ZrNbCSi (space group #160); PET-OMat-S (machine-learned potential); volume 15.3 Å³/atom
Hf3NbO8 (space group P-4m2); MACE-MPA-0 (machine-learned potential); volume 11.2 Å³/atom
GdAu<sub>4</sub>Si<sub>2</sub> (space group #131); PBE+U; volume 18.7 Å³/atom
MoFeNi2 (space group P4/mmm); GGA-PBE; volume 12.3 Å³/atom
Sn<sub>2</sub>Pb<sub>3</sub>Ge<sub>5</sub> (space group #160); PET-OMAD-S (machine-learned potential); volume 30.4 Å³/atom
CuSeO4 (space group Cmcm), +1.5% uniaxial strain along [100]; SevenNet-0 (machine-learned potential); volume 12.7 Å³/atom
Rh (space group #225), pressurized to 10 GPa; PBE+SOC; volume 13.6 Å³/atom [experiment: Rh (Fm-3m) at ambient pressure: volume = 13.75 Å³/atom (diffraction)]
RuCuAl (space group #156), pressurized to 9 GPa; GGA-PBEsol; volume 12.6 Å³/atom
MoCoSi (space group #38), [001] axis strained uniaxially by +0.5%; PET-OMAD-S (machine-learned potential); volume 12.0 Å³/atom
Ba<sub>2</sub>SrSO<sub>6</sub> (space group #225); GGA-PBEsol; volume 13.5 Å³/atom
CaMgNF (space group I-4m2); PET-MAD-S 1.6 (machine-learned potential); volume 13.4 Å³/atom
GaN (space group #194), initialized in the NiAs-type phase; GGA-PBE; volume 10.0 Å³/atom [experiment: GaN (P63mc): volume = 11.52 Å³/atom (diffraction)]
SnPb<sub>3</sub>C<sub>2</sub>Ge<sub>2</sub> (space group #25); GGA-PBEsol; volume 23.7 Å³/atom
RuCo2Si6 (space group Immm); GGA-PBE; volume 13.6 Å³/atom
Co<sub>2</sub>AgCu<sub>2</sub> (space group #166); EAM (force field); volume 12.9 Å³/atom
Ti2Si3C5 (space group P3m1), -1% uniaxial strain along [0001]; GGA-PBEsol; volume 11.3 Å³/atom
Li6PAs (space group P-6m2), +1.5% biaxial strain in the (10-10) plane; PET-MAD-S 1.6 (machine-learned potential); volume 15.7 Å³/atom
Ga<sub>6</sub>Al<sub>2</sub>NP<sub>7</sub> (space group #6), biaxially strained by -0.8% in the (100) plane; GGA-PBE; volume 19.3 Å³/atom
HfZr<sub>2</sub>NbN<sub>4</sub> (space group #65); GGA-PBE; volume 11.8 Å³/atom
beta-Si<sub>3</sub>N<sub>4</sub>, initialized in the P63/m phase; DFT-LDA; volume 10.2 Å³/atom [experiment: volume = 10.40 Å³/atom (295 K, diffraction)]
antiperovskite ZnCNi<sub>3</sub>, biaxially strained by +3% in the (001) plane; GGA-PBEsol; volume 10.7 Å³/atom
KTlF<sub>4</sub> (space group #140); GGA-PBE; volume 16.6 Å³/atom
Na<sub>6</sub>SiSe (space group #187); DFT-LDA; volume 25.1 Å³/atom
Ti2Nb2VN5 (space group I4mm); GGA-PBEsol; volume 9.7 Å³/atom